Within DFT (PBEsol), the Fe-Ga-Sn compound Fe5GaSn2 (P4/mmm, no. 123) is found to have a theoretical E_gap of 0.00 eV. NdCu2BiO2Se2 (P4mm, no. 99) was studied in DFT (PBEsol), where its heat of formation equals -1.30 eV per atom. GePb8C3 (P3m1, no. 156) (+1% biaxial strain parallel to (0001), zero out-of-plane strain) was studied in HSE06 hybrid DFT, where its theoretical E_gap equals 0.00 eV. Within vdW-DF3-opt1, the Ta-Pd-Cu compound Ta4PdCu (P4/mmm, no. 123) is found to have an average volume per atom of 16.1 A^3/atom. Within DFT (PBEsol), CsPbInBr5Cl (P1) (at 1.5 GPa) is found to have a hole effective mass (harmonic mean over directions) of 1.406 m₀. In7P2As3Sb2 (R3m) (+0.5% uniaxial strain along [0001]) was studied in r2SCAN meta-GGA, where its ΔE vs. the undeformed cell equals 0.207 meV/atom and its σ_uniaxial (tensile > 0) equals 0.462 GPa. HfNiAgAl (F-43m) was studied in RPA@r2SCAN, where its heat of formation equals -0.11 eV per atom. the Zr-Ti-Mo-Bi compound Zr4Ti2MoBi (Amm2, no. 38) was studied in r2SCAN meta-GGA, where its average DOS within approximately ±0.2 eV of the Fermi level equals 0.750 states/eV per atom. Within DFT (PBEsol), MnGa2Al6 (P-62c) is found to have a B0 of 96 GPa. Within MACE-MPA-0 (machine-learned potential), In2Al2NAs3 (Pmm2, no. 25) (-1% [001] uniaxial strain) is found to have an average volume per atom of 22.2 A^3/atom. C4H6N2S4 (P-1, no. 2) (under an applied pressure of 1 GPa) was studied in rVV10, where its average volume per atom equals 12.0 A^3/atom. Within AK13, the magnesium copper silver iodide MgCuAgI4 (Ama2, no. 40) (remark: doubtful) is found to have a hole effective mass (harmonic mean over directions) of 1.822 m₀. the scandium cobalt arsenide Sc2CoAs (Amm2, no. 38) was studied in WC (remark: doubtful: it includes the strain energy of another functional's geometry), where its heat of formation equals -0.83 eV per atom. BeMg3S2Se2 (R3m) (-2.25% biaxial strain in the (10-10) plane, other dimensions held) was studied in TASK (remark: doubtful), where its CBM effective mass equals 0.42 m₀. Within AM05, NbIr (P4/mmm) is found to have a reflectance at 589 nm of 57.90 %, a real part of the complex refractive index at 589 nm of 4.680, an extinction coefficient κ (λ = 589 nm) of 3.493, a real part of the complex refractive index at 193 nm of 1.249 and an extinction coefficient κ (λ = 193 nm) of 2.818. Within MACE-MPA-0 (machine-learned potential), Sr4SO3 (P-43m, no. 215) is found to have a polycrystalline P-wave velocity of 3.891 km s⁻¹, a vt (polycrystal) of 1.209 km s⁻¹ and a θD from the mean sound velocity of 139.5 K. the lead bismuth oxide PbBi2O4 (C2/m, no. 12) was studied in HSE06 hybrid DFT (remark: doubtful), where its CBM effective mass equals 0.59 m₀. Ca2CN2H2 (P-3m1, no. 164) (in the Sr2CN2H2 lattice) was studied in DFT (PBEsol), where its CBM effective mass equals 0.94 m₀. Within HSE06 hybrid DFT, TiTaSTe3 (P3m1, no. 156) (remark: doubtful: it includes the strain energy of another functional's geometry) is found to have a heat of formation of -0.75 eV per atom. B2 IrAl (Pm-3m) was studied in r2SCAN meta-GGA, where its average volume per atom equals 13.4 A^3/atom. MnFe2SiGe (Pmm2, no. 25) was studied in HSE06 hybrid DFT, where its theoretical E_gap equals 0.00 eV. Rb2BaSn2Se4 (C2/m) was studied in SOGGA11-X, where its theoretical minimum direct band gap equals 2.544 eV. ordered W1.5Mo0.5CuAl5 (P4/mmm, no. 123) was studied in MVS, where its average DOS within approximately ±0.4 eV of the Fermi level equals 0.109 states/eV per atom. the barium lead hafnium oxide BaPb2Hf3O9 (Cmmm, no. 65) was studied in BEEF-vdW, where its theoretical minimum direct band gap equals 3.233 eV. Within r2SCAN+rVV10, NbMoSeTe3 (P-6m2, no. 187) (-1.5% [1-100] uniaxial strain) is found to have an average DOS within approximately ±0.4 eV of the Fermi level of 0.539 states/eV per atom, a ΔE vs. the undeformed cell of 2.031 meV/atom and a σ_uniaxial (tensile > 0) of -1.627 GPa. infinite-layer LaNiO2 was studied in PBEsol+SOC, where its average DOS within approximately ±0.2 eV of the Fermi level equals 0.323 states/eV per atom, its largest on-site spin moment equals 0.083 μ_B and its maximum on-site orbital magnetic moment (absolute value) equals 0.015 μ_B. Within r2SCAN meta-GGA, the cesium sodium zinc sulfide CsNaZnS2 (C2/c, no. 15) (-3% [100] uniaxial strain) is found to have an average volume per atom of 26.0 A^3/atom. Within DFT (PBEsol), the lanthanum chromium carbide LaCrC2 (Amm2, no. 38) (under an applied pressure of 8 GPa) is found to have an average volume per atom of 13.4 A^3/atom. In the lab, unstrained ZnV2O6 (C2/m) shows a band gap of 2.09 eV (powder, diffuse reflectance). Within HSE12, brannerite-type ZnV2O6 (+2% [001] uniaxial strain, lateral dimensions fixed) is found to have a theoretical E_gap of 4.14 eV. the calcium sodium selenide CaNa2Se2 (P-3m1, no. 164) was studied in DFT (PBEsol), where its hole effective mass (harmonic mean over directions) equals 1.090 m₀. C5H5Cl3Ti (P2_1/m, no. 11) (under an applied pressure of 1.5 GPa) was studied in DFT-LDA (remark: doubtful), where its CBM effective mass equals 3.70 m₀. Ge6Si3C (R3m, no. 160) was studied in PET-MAD-S 1.6 (machine-learned potential), where its average volume per atom equals 19.8 A^3/atom.